Computed values

HSE06 run on V2O5 [P-1] finished: calculated band gap = 3.44 eV; vs measured: V2O5 (orthorhombic layered (Pmmn)): optical gap 2.3 eV (single crystal, 300 K, transmission EELS)
r²SCAN run on Ba3CdGe2O8 [P-3m1] finished: r2SCAN gap without the coupling = 3.86 eV
r2SCAN+rVV10 run on TaK3I2Cl6 [C2/m] finished: volume = 34.0 Å³/atom
r²SCAN run on RhNi2Co2 [C2/m] finished: site moments (Co) = 2.08 μB, site moments (Ni) = 0.84 μB, site moments (Rh) = 0.84 μB
r2SCAN+rVV10 run on NpP2S7 [Fddd] finished: site moments (Np) = 2.97 μB
r²SCAN run on SnNbHfB [P-3m1] finished: quadrupole coupling size (Nb) = 5.52 MHz, highest NQR line (Nb) = 0.920 MHz, field gradient Vzz (Sn) = -30.1 ×10²¹ V/m², field gradient's asymmetry (Sn) = 0.00
r²SCAN run on V12MnGe3 [Pmmm] finished: magnetisation = 0.055 T, spin polarisation at Fermi level = -20 %
r²SCAN run on GaNiU [P-62m] finished: absorption of a small sphere in water (400 to 700 nm) = 12 μm²/μm³, absorption of a small sphere in water (700 to 1350 nm) = 3.5 μm²/μm³
r²SCAN run on Ru2PdCsO8 [C2/m] finished: electrons per atom (filled shells, Cs 5p) = 6.0, band centre from the valence band top (filled shells, Cs 5p) = -7.88 eV, electrons per atom (filled shells, Pd 4d) = 8.2, band centre from the valence band top (filled shells, Pd 4d) = -3.23 eV, electrons per atom (filled shells, Ru 4d) = 5.4, band centre from the valence band top (filled shells, Ru 4d) = -6.08 eV
r²SCAN run on AgNi8La3 [R3m] finished: reflectance (450 nm) = 53 %, reflectance (550 nm) = 56 %, reflectance (633 nm) = 55 %, reflectance (650 nm) = 56 %
r2SCAN+rVV10 run on Fr2NaAlSb2 [Ibam] finished: quadrupole coupling size (Sb) = 178 MHz, highest NQR line (Sb) = 52.3 MHz
r2SCAN+rVV10 shifted to the HSE06 gap run on YErO2Br2 [P4mm] finished: refractive index at 589 nm (across c) = 2.05, refractive index at 589 nm (along c) = 1.95
r2SCAN+rVV10 run on C6H6BrCuNO4 [P21/c] finished: electrons per atom (filled shells, N 2p) = 2.2, band centre from the valence band top (filled shells, N 2p) = -7.19 eV, electrons per atom (filled shells, H 1s) = 0.5, band centre from the valence band top (filled shells, H 1s) = -6.68 eV, electrons per atom (filled shells, Cu 3d) = 9.3, band centre from the valence band top (filled shells, Cu 3d) = -2.11 eV
r²SCAN run on In4AuSr [Pmma] finished: mean Bader charge (Sr) = 1.36 e, mean Bader charge (Au) = -1.10 e, mean Bader charge (In) = -0.07 e
HSE06 run on CsKB2H8 [R-3m] finished: calculated least direct gap = 7.20 eV, calculated band gap with spin-orbit coupling = 6.98 eV
r2SCAN shifted to the HSE06 gap run on PdCu2O4 [P-1] finished: refractive index at long wavelengths = 3.53, electronic permittivity = 12.4, refractive index at 589 nm = 4.77, birefringence at long wavelengths = 0.220, birefringence at 589 nm = 2.238, onset of direct absorption at 1 per μm = 1.57 eV
r²SCAN run on TiBiS2 [R-3m] finished: interband ε2 (0.5 eV) = 29, interband ε2 (0.75 eV) = 38, interband ε2 (1 eV) = 20, interband ε2 (1.25 eV) = 10, interband ε2 (1.5 eV) = 9.1, interband ε2 (2 eV) = 7.9
r²SCAN run on Sc5HfZn4 [P4/mmm] finished: resistivity times mean free path along worst axis = 35.6 ×10⁻¹⁶ Ω m²
r2SCAN+rVV10 run on La2SnN [Cccm] finished: colour CIELAB (L*) = 67, colour CIELAB (a*) = 0.00, colour CIELAB (b*) = 4, colour CIELAB (C*) = 4
r2SCAN+rVV10 run on C9H17NO3 [P-1] finished: nearest neighbours (H–O) = 0.98 Å, nearest neighbours (H–N) = 1.03 Å, nearest neighbours (C–H) = 1.09 Å, nearest neighbours (C–O) = 1.26 Å
r²SCAN run on PtNi [C2/m] finished: energy of formation = -0.10 eV/atom; vs measured: PtNi (P4/mmm): formation enthalpy -19 kJ/mol, or -0.096 eV/atom (298 K, calorimetry)
r²SCAN run on CuZnSe2O6 [P21/c] finished: elastic constant (C11) = 101 GPa, elastic constant (C12) = 27.3 GPa, elastic constant (C13) = 47.1 GPa, elastic constant (C22) = 129 GPa, elastic constant (C23) = 43.3 GPa, elastic constant (C33) = 124 GPa
r2SCAN+rVV10 shifted to the HSE06 gap run on C14H8CuN8 [Cc] finished: refractive index at 589 nm (along c) = 1.54, refractive index at 589 nm (perpendicular to the bc plane) = 1.93, refractive index at 589 nm (along b) = 1.98
r²SCAN run on CdMgS2 [P1] finished: mean Bader basin volume (Mg) = 6.5 Å³, mean Bader basin volume (Cd) = 19.8 Å³, mean Bader basin volume (S) = 33.2 Å³